Calculated properties

According to r2SCAN meta-GGA, Au3CuSn3 in R-3 has a V/N of 22.1 Å^3/atom. According to DFT (PBEsol), Sn4SiCGe4 in P1 (-0.5% biaxial strain in the (001) plane) has a V/N of 23.6 Å^3/atom. At the DFT (PBEsol) level, Al6CuIr in P-6m2 shows a V/N of 15.2 Å^3/atom. According to rVV10, C6H6F8O6 in C2/c (at 3 GPa) has a V/N of 9.0 Å^3/atom. When C6H6F8O6 (C2/c) at ambient pressure is measured, the volume is 11.06 Å³/atom (293 K, diffraction). At the DFT-LDA level, Mg2Ge2P3As in C2 shows a V/N of 22.4 Å^3/atom. At the MACE-MPA-0 (machine-learned potential) level, Fe8V in I4/mmm (+1.5% biaxial strain in the (001) plane) shows a V/N of 12.1 Å^3/atom. At the rVV10 level, 1T-PtSe2 in P-3m1 shows a V/N of 21.6 Å^3/atom. Experiment gives PtSe2 (P-3m1) a volume of 20.18 Å³/atom (diffraction). At the BEEF-vdW level, Pt3SSe2Te3 in P3m1 shows a V/N of 24.5 Å^3/atom.